First-principles data

| Compound | Symmetry | Case | Functional | Remark | Result | measured |
|---|---|---|---|---|---|---|
| ZnSiN2 | P3m1 | - | PBE+D2 | without LO-TO splitting | highest Γ-point phonon frequency 1002 1/cm | - |
| Pd | - | - | LDA | - | second-order elastic constant C44 79.15 GPa; Voigt-Reuss-Hill Poisson ratio ν_VRH 0.388; longitudinal wave speed c_L in a polycrystal 4.916 km s⁻¹; polycrystalline transverse sound velocity 2.102 km s⁻¹; Debye temperature derived from elastic moduli 292.2 K | C44 71.2 GPa (0 K, adiabatic), Poisson's ratio 0.375, longitudinal speed of sound 4.68 km/s, transverse speed of sound 1900 m/s (fcc), Debye temperature 270 K (resistivity, high-temperature value, from about a third of theta to theta) |
| sodium platinum carbide Na₂PtC₂ | P3̄m1 | - | HSE06@PBE | - | calculated E_gap 1.02 eV | - |
| intermetallic Pt₃Fe | Pm3̄m | on the lattice of Ni3Fe | GGA-PBE | - | lowest optical phonon frequency at Γ (imaginary shown as negative) 195.9 1/cm | - |
| PbZnNCl | P3m1 | +3% biaxial strain in the (0001) plane, other dimensions held | HSE06@PBE | - | calculated E_g (direct) 2.692 eV | - |
| cobalt chloride CoCl₂ | C2/m | - | LDA | - | largest on-site spin moment 2.396 μB | CoCl2 (R-3m): ordered moment 3 μB (for Co, neutron diffraction) |
| alpha-TeO2 | P41212 | - | GGA-PBE | - | a-axis length 4.976 Å; lattice parameter c 7.628 Å; crystal density 5.612 g/cm³; mean nearest-neighbour distance 1.912 Å | a = 4.81, c = 7.613 Å (paratellurite, tetragonal), density 5.9 g/cm³ |
| Sb₂MnFeO₆ | R3 | - | LDA+U | not the ground state | largest on-site spin moment 3.450 μB | - |
| Bi₂SSeTe | - | two-dimensional structure | LAK | doubtful | EA 5.00 eV | - |
| GeSi4C4Sn | P3m1 | +1.5% biaxial strain in the (0001) plane | GFN1-xTB (tight binding) | - | cell volume per atom 13.9 A^3/atom | - |
| magnesium tin oxide MgSnO₂ | P4mm | - | LDA (VWN) | - | calculated E_g (direct) 2.016 eV | - |
| intermetallic WNiAl₃ | I4mm | - | PET-OMat-S (machine-learned potential) | - | formation energy from the elements -0.17 eV atom⁻¹ | - |